Computed values

At the PBEsol level, SrAgO2 in #12 shows a V/N of 15.1 Å³/atom.
According to r²SCAN, MgGeZn3O5 in #44 has a V/N of 12.6 Å³/atom.
At the PBEsol level, CuGeNO in Pmc21 shows a V/N of 13.1 Å³/atom.
According to PBEsol, Fr6Se2IBr in P-6m2 has a V/N of 56.2 Å³/atom.
At the LDA level, LuNbO4 in #36 shows a V/N of 12.8 Å³/atom.
At the SCAN+rVV10 level, SnSi2O6 in #5 shows a V/N of 13.6 Å³/atom.
At the r²SCAN+D3(BJ) level, VIr2Zn in P4/mmm (at 8 GPa) shows a V/N of 13.1 Å³/atom.
At the HSE06 level, Pb4GeTe5 in #71 shows a V/N of 33.0 Å³/atom.
According to HSE06, Li2GeSe3 in #44 (+2% biaxial strain in the (001) plane) has a V/N of 24.0 Å³/atom.
At the r²SCAN level, In3VO4 in #44 shows a V/N of 18.6 Å³/atom.
At the AM05 level, Cd2GeO4 in #12 shows a V/N of 11.9 Å³/atom. In experiments on Cd2GeO4 (Pnma), the volume is 13.54 Å³/atom (diffraction).
At the BEEF-vdW level, Sn2ZnO3 in #12 shows a V/N of 18.1 Å³/atom.
At the PBEsol level, Sc3AlN4 in #166 (+2% biaxial strain in the (0001) plane) shows a V/N of 10.8 Å³/atom.
At the mBEEF level, Ta2CuAl3 in #166 shows a V/N of 14.6 Å³/atom.
According to Stillinger-Weber (force field), Hg8S7Se in P3m1 has a V/N of 25.5 Å³/atom.
According to HSE06, Bi2O2Se in #139 (-3% biaxial strain in the (110) plane) has a V/N of 17.6 Å³/atom. When unstrained Bi2O2Se (I4/mmm) is measured, the volume is 18.49 Å³/atom (diffraction).
At the LDA level, ScCuPtSn in #216 shows a V/N of 16.3 Å³/atom.
According to LDA, V6PtZn in #200 has a V/N of 12.9 Å³/atom.
At the LDA level, GeSi3 in #115 (+0.8% uniaxial strain along [100]) shows a V/N of 20.5 Å³/atom.
At the HSE12s level, Pt5Ge in #2 shows a V/N of 15.1 Å³/atom.
At the r²SCAN+D3(BJ) level, PtTeS in #156 shows a V/N of 20.8 Å³/atom.
At the PBEsol level, SnSi3 in P-4m2 shows a V/N of 23.2 Å³/atom.
At the SevenNet-l3i5 (machine-learned potential) level, Fe2Ni3Au in #123 shows a V/N of 12.7 Å³/atom.
According to vdW-DF2, bismuthinite (Bi2S3) in Pnma has a V/N of 28.8 Å³/atom. Measurements on Bi2S3 (Pnma) find a volume of 25.11 Å³/atom (diffraction).
At the PET-OMat-S (machine-learned potential) level, beta-CuCNS in #186 shows a V/N of 17.5 Å³/atom. In the lab, CuCNS (Pbca) shows a volume of 16.53 Å³/atom (diffraction).
At the PET-MAD-S 1.6 (machine-learned potential) level, TiO2(B) in C2/m shows a V/N of 11.9 Å³/atom. Measurements on TiO2 (P42/mnm) find a volume of 10.41 Å³/atom (diffraction).
According to r²SCAN, Pt6SiGe3 in #12 has a V/N of 15.8 Å³/atom.
At the PBEsol level, Mg2CdO3 in #164 shows a V/N of 10.6 Å³/atom.
At the MACE-MPA-0 (machine-learned potential) level, RuAl2 in #70 (-0.75% uniaxial strain along [010]) shows a V/N of 13.8 Å³/atom.
According to r²SCAN-L, SrOs2O6 in #162 (+1.5% biaxial strain in the (0001) plane) has a V/N of 14.2 Å³/atom.
According to AM05, PdIn in #166 has a V/N of 17.3 Å³/atom.
At the r²SCAN level, In2Au4PBi in #139 shows a V/N of 22.3 Å³/atom.